{"formula": "Zn2BeP2", "sg": "I-42d", "xc": "r²SCAN", "calculated minimum vertical gap between the valence and conduction bands [eV]": 1.27}
{"formula": "trirutile Al2TeO6", "xc": "HSE06", "calculated minimum vertical gap between the valence and conduction bands [eV]": 4.23}
{"formula": "Al2Si3C4O", "sg": "Cmc2_1", "xc": "HSE06", "calculated minimum vertical gap between the valence and conduction bands [eV]": 3.63}
{"formula": "tungsten trioxide", "sg": "Fd-3m", "xc": "HSE06", "calculated minimum vertical gap between the valence and conduction bands [eV]": 4.27, "measured": "WO3 (P21/c): smallest direct gap = 3.5 eV (direct optical gap, photoelectrochemical)"}
{"formula": "InK4Br4Cl", "sg": "I4/m", "xc": "HSE06", "calculated minimum vertical gap between the valence and conduction bands [eV]": 3.88}
{"formula": "MoMgN2", "sg": "P6_3/mmc", "xc": "HSE06", "calculated minimum vertical gap between the valence and conduction bands [eV]": 2.38}
{"formula": "Ti7Ga4O20", "sg": "C2/m", "xc": "r²SCAN", "calculated minimum vertical gap between the valence and conduction bands [eV]": 2.52}
{"formula": "Cu2SrSiS4", "sg": "P3_121", "xc": "HSE06", "calculated minimum vertical gap between the valence and conduction bands [eV]": 3.30, "calculated band gap including spin-orbit coupling [eV]": 3.29, "measured": "band gap = 3.04 eV (powder, 295 K, diffuse reflectance)"}
{"formula": "Ge2Si2O7", "sg": "C2/c", "xc": "HSE06", "calculated minimum vertical gap between the valence and conduction bands [eV]": 5.50, "calculated band gap including spin-orbit coupling [eV]": 5.50}
{"formula": "Ga8Be3GeSi2B2As16", "sg": "P-4", "xc": "HSEsol", "calculated minimum vertical gap between the valence and conduction bands [eV]": 1.44, "D_calc [g/cc]": 5.10}
{"formula": "AlCuBaSi2S7", "sg": "P3_1", "xc": "HSE06", "calculated minimum vertical gap between the valence and conduction bands [eV]": 2.75}
{"formula": "tellurium trioxide", "sg": "P321", "xc": "HSE06", "calculated minimum vertical gap between the valence and conduction bands [eV]": 2.21, "calculated band gap including spin-orbit coupling [eV]": 2.19, "measured": "TeO3 (VF3-type rhombohedral (phase I, beta-TeO3), R-3c): band gap = 3.25 eV (powder)"}
{"formula": "Cd2Sr2SbAsF2", "sg": "P4mm", "xc": "HSE06", "calculated minimum vertical gap between the valence and conduction bands [eV]": 1.42, "calculated band gap including spin-orbit coupling [eV]": 1.25}
{"formula": "Cd2BaP2", "sg": "P-3m1", "xc": "HSE06", "calculated minimum vertical gap between the valence and conduction bands [eV]": 1.54, "calculated band gap including spin-orbit coupling [eV]": 1.51, "measured": "band gap = 1.46 eV (powder, photoluminescence), band gap = 1.51 eV (extrapolated with Varshni's formula, for 0 K, by photoluminescence)"}
{"formula": "BN", "sg": "F-43m", "xc": "HSE06+D3", "calculated minimum vertical gap between the valence and conduction bands [eV]": 10.72, "D_calc [g/cc]": 3.59, "energy relative to competing phases [meV per atom]": -1230, "measured": "density = 3.48 g/cm³ (cubic, theoretical full density); BN (hexagonal layered, P63/mmc): smallest direct gap = 6.36 eV (film, 300 K, photocurrent excitation spectroscopy)"}
{"formula": "KTaO3", "sg": "R-3", "xc": "r²SCAN", "calculated minimum vertical gap between the valence and conduction bands [eV]": 5.20, "measured": "KTaO3 (Pm-3m): smallest direct gap = 4.15 eV (295 K, spectroscopic ellipsometry)"}